First-principles data

Task: estimate the PET-MAD-S 1.6 (machine-learned potential) result for hexagonal Ag2O in P-3m1 (+1% uniaxial strain along [11-20]).
Answer: cell volume per atom 14 Å³/atom
As measured, unstrained Ag2O (Pn-3m) has a volume of 17.98 Å³/atom (diffraction).

Task: estimate the PBE result for tetrataenite (NiFe) (at 5 GPa).
Answer: cell volume per atom 11 Å³/atom
In experiments on NiFe (P4/mmm) at ambient pressure, the volume is 11.49 Å³/atom (diffraction).